First-principles data

At the r²SCAN level, cubic Hf$_{4}$Ge$_{3}$C in Pm$\bar{3}$m shows a volume of 18.0 Å³/atom.
At the DD-RSH-CAM level, galena (PbS) in Fm$\bar{3}$m shows a calculated band gap of 0.77 eV. Measurements on it find a band gap of 0.41 eV (bulk).
According to r²SCAN, cubic InTlFr$_{2}$Cl$_{6}$ in Fm$\bar{3}$m has a calculated band gap of 2.97 eV.
At the r²SCAN level, orthorhombic RbO$_{2}$Cl in Cmcm shows a volume of 20.0 Å³/atom.
According to PET-MAD-S 1.6 (machine-learned potential), CuCdAlS3 in Cm has a shear modulus (Hill average) of 25.10 GPa, a Young's modulus (Hill average) of 67.50 GPa, a Poisson's ratio (Hill average) of 0.344, a longitudinal speed of sound in a polycrystal of 5.112 km/s, a transverse speed of sound in a polycrystal of 2.490 km/s and an elastic Debye temperature of 304.6 K.
According to r²SCAN, orthorhombic CsH$_{2}$I in Pmmn (+0.8% equibiaxial strain in (001)) has a lattice constant a of 5.544 Å, a lattice constant b of 5.738 Å, a lattice constant c of 8.047 Å, a density of 3.397 g/cm³, a mean distance to the nearest neighbour of 1.978 Å and a shortest distance from Cs to its first shell of neighbours of 3.296 Å.
According to GGA-PBEsol, cubic FrAsN$_{2}$ in Fd$\bar{3}$m has a lowest optical phonon at the zone centre (negative if imaginary) of -228.4 cm⁻¹.
At the HSE level, monoclinic Hg$_{2}$Mg$_{2}$S$_{2}$SeTe in Cm (remark: doubtful) shows a hole mass (harmonic mean over directions) of 0.482 m_e.
At the HSE06+D3(BJ) level, trigonal Sb$_{4}$Se$_{4}$BrCl$_{3}$ in P3m1 (-2.4% [1$\bar{1}$00] uniaxial strain) shows a calculated smallest direct gap of 1.482 eV.
According to HSE06+D3, β-HgI$_{2}$ (pressure: 0.5 GPa) has a longest distance from I to its first shell of neighbours of 2.638 Å and a change in volume of -7.508 %.
According to WC, ZrAlSe in P4/nmm has a density of states within about 0.2 eV of the Fermi level of 0.496 states/eV per atom.
According to r²SCAN, BaNb2O6 in C2/m has a volume of 15.7 Å³/atom. Experiment gives BaNb2O6 (P21/c) a volume of 13.86 Å³/atom (diffraction).
According to LDA, NaCd2AlS4 in I-42m (on the lattice of NaMg2AlS4) has a calculated band gap of 1.90 eV.
According to rVV10, rhombohedral GeBiTe$_{3}$ in R$\bar{3}$ (uniaxial strain ∥ [1$\bar{1}$00]: +4.5%, transverse dimensions constant) has an energy relative to the unstrained cell of 11.62 meV/atom and a uniaxial stress, positive in tension of 2.274 GPa.
At the HSE03 level, LaYMn2Os2P4 in C222 shows a density of states within about 0.2 eV of the Fermi level of 0.374 states/eV per atom.
According to LMBJ, monoclinic Be$_{3}$CdS$_{2}$Te$_{2}$ in Pm has a hole mass (harmonic mean over directions) of 0.388 m_e.